compound  symmetry  measured  functional  K0 [GPa]
Cr4SiS8  F-43m  -  r2SCAN+U  68
HoZnIn5  P4/mmm  -  r2SCAN+rVV10  59
Cu6Ag  Immm  -  r2SCAN meta-GGA  149
sanbornite (BaSi2O5)  -  -  r2SCAN meta-GGA  58
Li6Au  Cmcm  -  DFT (PBEsol)  21
TaVO4  I41md  -  r2SCAN meta-GGA  233
PtGaSn  F-43m  -  r2SCAN meta-GGA  118
ErNiGa4  Cmcm  -  DFT (PBEsol)  102
hollandite-type KAlTi3O8  Cm  -  r2SCAN meta-GGA  150
Sc3Cu4Ge4  Immm  -  r2SCAN meta-GGA  118
BaLa2PdO5  P4/mbm  -  r2SCAN meta-GGA  123
NbAs  I41md  bulk modulus 179.6 GPa (tetragonal, powder, 300 K, high-pressure XRD)  r2SCAN+rVV10  176
mullite-type Bi2Al4O9  -  bulk modulus 122 GPa (synchrotron powder XRD in diamond anvil cell)  r2SCAN meta-GGA  122
Sr2ZnAl  R3m  -  r2SCAN+rVV10  22
Sr2Ni  Pnma  -  r2SCAN+rVV10  16
PbZrO4  Cmmm  -  r2SCAN+rVV10  182